First-principles data

When a substitutional germanium impurity at the phosphorus site (GeP) in wurtzite InP (x_Ge = 25%) is calculated with SCAN, the calculated HOMO-LUMO energy gap ΔE$_{HL}$ is 0.000 eV.

We ran PBEsol on a neutral gallium monovacancy (VGa) in ScGaAlN$_3$ in P3m1, no. 156 (24 atoms per supercell, pure elements as reference) (remark: doubtful: it includes the strain energy of another functional's geometry) and found that its defect formation energy is 5.82 eV.

We ran RPBE on a neutral carbon interstitial (C$_\text{i}$) in Rb$_2$SbBr$_6$ in Fm$\bar{3}$m, no. 225 (36-atom supercell) (remark: doubtful) and found that its DOS near E$_F$ (about ±0.4 eV) is 0.175 states/eV per atom.

We ran PET-MAD-S 1.6 (machine-learned potential) on wurtzite MgTe in P63mc and found that its E$_f$ is -1.08 eV/atom. As measured, it has a formation enthalpy of -208 kJ/mol (powder, tabulated experimental enthalpy).

When a substitutional lead impurity at the indium site (PbIn) in CuPt-ordered InGaAs$_2$ (1-in-7 replacement) is calculated with revPBE (remark: doubtful: it includes the strain energy of another functional's geometry), the substitution energy E$_{sub}$ is 0.94 eV.

We ran PBE on WMo$_3$ in R$\bar{3}$m, no. 166 and found that its DOS near E$_F$ (about ±0.2 eV) is 0.571 states/eV per atom and its mean Fermi speed is 7.644 10⁵ m/s.

When a GeSi$_2$(11$\bar{2}$0) slab in P3m1, no. 156 (slab thickness 7.8 Å, H-passivated) is calculated with HSEsol, the calculated bandgap is 1.81 eV.

We ran r²SCAN on GaAlB$_2$N$_4$ in P3m1, no. 156 (remark: doubtful: it includes the strain energy of another functional's geometry) and found that its E$_f$ is -0.78 eV/atom.

When a CdSnTe$_3$(11$\bar{2}$0) slab in R3m, no. 160 (8.9 Å slab) is calculated with PBE, the ionisation energy is 4.79 eV.

When a HfNbC$_2$(010) slab in Pmmn, no. 59 (9.1 Å slab) is calculated with LDA, the vacuum work function is 4.04 eV.

When a substitutional gallium impurity at the germanium site (GaGe) in GeSiO$_4$ in P2$_1$2$_1$2, no. 18 (1-in-4 replacement) is calculated with MACE-MPA-0 (machine-learned potential), the substitution energy E$_{sub}$ is 0.54 eV.

When a HgIn$_2$(100) slab in I4/mmm, no. 139 (3.4 Å slab) is calculated with PBEsol, the ⟨d$_{NN}$⟩ is 2.955 Å, the film thickness t from the outermost nuclear positions is 2.989 Å and the minimum interatomic distance is 2.955 Å.